Simulation summary

Crystal	Space group	Case	measured	Theory	Ionization energy [eV]
(100)-oriented LaSeO3F surface	P-1	9.2 Å thick film	-	DFT (PBEsol)	6.92
(101)-oriented AgLaF4 surface	P4/mmm	13.2 Å thick film	-	vdW-DF-cx	6.22
(001)-oriented VTiO4 surface	C2/m	18.5 Å thick film	-	HSE06 hybrid DFT	7.52
(100)-oriented sodium tetrathiotantalate surface	I-42m	9.2 Å thick film	-	DFT (PBEsol)	5.59
(110)-oriented ordered HgS0.5Se0.5 surface	I-42d	8.5 Å thick film	-	PBEsol+D3(BJ)	5.45
Cd3SSeTe	Cc	(010) surface, 11.3 Å film	-	r2SCAN meta-GGA	5.82
Ag2HgGeS2Se2	Fmm2	(110) surface, 8.6 Å film	-	DFT (PBEsol)	5.72
(100)-oriented Cd6SSe4Te surface	C2	19.4 Å thick film	-	HSE06 hybrid DFT	6.17
(11-20)-oriented Sn2GeSe3 surface	P3m1	8.2 Å thick film	-	DFT (PBEsol)	4.67
(100)-oriented dicopper tin trisulfide surface	Cmc2_1	5.7 Å thick film	Cu2SnS3 (Cc): ionisation energy 5.18 eV (powder, photoemission yield spectroscopy)	MS1	5.40
(100)-oriented ZnCd2Mg2S5 surface	Imm2	4.0 Å thick film	-	HSE12s+SOC	6.87
(10-10)-oriented sodium azide surface	R-3m	10.5 Å thick film	-	r2SCAN meta-GGA	4.06
CsI4	P21/c	(001) surface, 20.4 Å film	-	r2SCAN meta-GGA	5.65
CaO4Cl2	Ccce	sheet, 2 layers	-	r2SCAN+D3(BJ)	4.94
(11-20)-oriented barium metastannate surface	R-3	11.4 Å thick film	BaSnO3 (Pm-3m): ionisation energy 7.01 eV	AM05	5.10
(100)-oriented PbFCl-type NdSeF surface	-	4.0 Å thick film	-	TM	6.19